{"formula": "MgMn₂TeCl₄", "sg": "P3̄m1, no. 164", "xc": "r²SCAN+U+rVV10", "mean atomic volume [A^3/atom]": 23.4}
{"formula": "SrZnAl intermetallic", "sg": "P6₃/mmc, no. 194", "xc": "r2SCAN", "mean atomic volume [A^3/atom]": 25.9}
{"formula": "BeUCO6", "sg": "Cm", "xc": "the learned potential PET-OMATPES, at its own relaxed structure and not DFT's", "volume V after geometry optimisation with a machine-learned force field [A^3/atom]": 13.52, "formation energy ΔE_f with structures relaxed and evaluated by a machine-learned interatomic potential [eV/atom]": -2.462, "machine-learned force field energy above the hull of competing phases at MLFF-optimised geometries [meV per atom]": 115}
{"formula": "lanthanum gadolinium carbide LaGdC₄", "sg": "Cmmm, no. 65", "xc": "r2SCAN", "mass density [g cm⁻³]": 6.00, "atomization energy per atom [eV/atom]": 6.68, "N(E_F) [per eV per atom]": 0.30}
{"formula": "ThAsN", "sg": "P4/nmm", "xc": "r2SCAN", "mass density [g cm⁻³]": 9.80, "atomization energy per atom [eV/atom]": 5.94, "N(E_F) [per eV per atom]": 0.11}
{"formula": "barium calcium carbonate (BaCa(CO₃)₂)", "sg": "R3m, no. 160", "xc": "r2SCAN", "mean atomic volume [A^3/atom]": 13.3, "lab value": "BaCa(CO3)2 (P21): volume = 13.45 Å³/atom (diffraction)"}
{"formula": "LuYCl6", "sg": "P-6", "xc": "HSE06", "calculated E_g (direct) [eV]": 5.25}
{"formula": "cuprous azide (CuN₃)", "sg": "I4₁/amd, no. 141", "xc": "HSE06", "calculated E_gap [eV]": 2.35, "lab value": "CuN3 (I41/a): band gap = 4.17 eV"}
{"formula": "LiCdAlF6", "sg": "P312", "xc": "r²SCAN+rVV10", "G [GPa]": 11.2, "Young's modulus E [GPa]": 30.1}
{"formula": "indium monoiodide (InI)", "sg": "Pm3̄m, no. 221", "xc": "HSEsol", "net spin moment [μ_B/atom]": 0.00}
{"formula": "lead gold sulfide PbAu₂S₂", "sg": "P4₁2₁2, no. 92", "xc": "DD-RSH-CAM with spin-orbit coupling", "calculated E_gap [eV]": 1.93}
{"formula": "CdCr2O5", "sg": "P-1", "xc": "PBE", "heat of formation [eV/atom]": -1.66}
{"formula": "europium magnesium silicide Eu₂MgSi₂", "sg": "P4/mbm, no. 127", "xc": "r2SCAN", "net spin moment [μ_B/atom]": 2.85}
{"formula": "LiCrO2", "sg": "R3m", "xc": "r²SCAN+U", "maximum on-site magnetic moment [μ_B]": 2.41, "saturation magnetisation μ_0M_s [T]": 0.00, "energy change from FM to the most stable non-FM ordering [meV per magnetic atom]": -53, "lab value": "LiCrO2 (R-3m): ordered moment = 2.68 μB (for Cr, neutron diffraction)"}
{"formula": "C₂H₃O₂Cl", "sg": "P2₁, no. 4", "xc": "r²SCAN+D4", "calculated E_gap [eV]": 4.18}
{"formula": "rubidium vanadium oxide RbVO₂", "sg": "I4̄2d, no. 122", "xc": "r²SCAN+rVV10", "maximum on-site magnetic moment [μ_B]": 1.45, "saturation magnetisation μ_0M_s [T]": 0.35, "unsigned degree of spin polarisation at E_F [%]": 100, "energy change from FM to the most stable non-FM ordering [meV per magnetic atom]": 14}
{"formula": "Sr3MnN3", "sg": "P63/m", "case": "double counting: fixed, kelvin: 600", "xc": "PBEsol+DMFT at 600 K with a fixed double counting", "magnetic-ion share of the DMFT DOS at the gap edge where that share is smaller (0 if gapless or if a wide band sets the gap) [%]": 0.0}
{"formula": "Zr2O3", "sg": "P42/nmc", "xc": "PBE", "bulk modulus K [GPa]": 229}
{"formula": "strontium iron phosphide Sr₂FeP₂", "sg": "Ibam, no. 72", "xc": "r2SCAN", "energy change from FM to the most stable non-FM ordering [meV per magnetic atom]": -12}
{"formula": "Sr₂Pt₂Sn intermetallic", "sg": "C2/c, no. 15", "xc": "r2SCAN", "heat of formation [eV/atom]": -0.96}
{"formula": "K2PdAs2", "sg": "Cmcm", "xc": "r2SCAN", "mass density [g cm⁻³]": 4.14, "atomization energy per atom [eV/atom]": 2.75, "N(E_F) [per eV per atom]": 0.651}
{"formula": "lithium gallium disulfide (LiGaS₂)", "sg": "Pna2₁, no. 33", "case": "gap: G0W0, wavelength: 589, thickness: 500", "xc": "G0W0 from r²SCAN", "calculated E_g (G0W0, target gap for shifting the spectrum) [eV]": 4.95, "lab value": "band gap = 4.15 eV (orthorhombic Pna21, single crystal, optical absorption)"}
{"formula": "Li₂Cu(CN)₃", "sg": "P3m1, no. 156", "xc": "r2SCAN", "calculated E_g (direct) [eV]": 2.02}
{"formula": "VMoMn intermetallic", "sg": "I4mm, no. 107", "xc": "r2SCAN", "mean atomic volume [A^3/atom]": 14.2}
{"formula": "Cs2AuSb", "sg": "Cmcm", "xc": "PBE", "mass density [g cm⁻³]": 5.50, "signed distance to the hull of all other phases (positive above) [meV per atom]": -67, "atomization energy per atom [eV/atom]": 2.31}
{"formula": "strontium scandium ruthenium oxide Sr₂ScRuO₆", "sg": "I4/m, no. 87", "xc": "r2SCAN", "maximum on-site magnetic moment [μ_B]": 1.54, "saturation magnetisation μ_0M_s [T]": 0.00, "energy change from FM to the most stable non-FM ordering [meV per magnetic atom]": -64, "lab value": "Sr2ScRuO6 (P21/c): ordered moment = 1.97 μB (for Ru, 3 K, neutron powder diffraction)"}
{"formula": "lithium molybdenum selenide (LiMo₃Se₃)", "sg": "Pmna, no. 53", "xc": "r2SCAN", "calculated E_gap [eV]": 0.22}
{"formula": "Fe4RuRh3", "sg": "Im-3m", "case": "double counting: fixed, kelvin: 600", "xc": "PBEsol+DMFT at 600 K with a fixed double counting", "magnetic-ion share of the DMFT DOS at the gap edge where that share is smaller (0 if gapless or if a wide band sets the gap) [%]": 0.0}
{"formula": "zirconium titanium nitride ZrTi₄N₄", "sg": "I4/m, no. 87", "xc": "r2SCAN", "mass density [g cm⁻³]": 5.65, "atomization energy per atom [eV/atom]": 6.61, "N(E_F) [per eV per atom]": 0.485}
{"formula": "half-Heusler MnNiSb", "sg": "F4̄3m, no. 216", "xc": "r2SCAN", "mean atomic volume [A^3/atom]": 17.0, "lab value": "volume = 17.16 Å³/atom (diffraction)"}
{"formula": "Pd₂ZnAl₂ intermetallic", "sg": "P3̄m1, no. 164", "case": "(112̄0) face", "xc": "r2SCAN", "work function φ [eV]": 4.58}
{"formula": "HfTiN₂Cl₂", "sg": "P2₁/m, no. 11", "xc": "HSE06", "calculated E_gap [eV]": 2.07}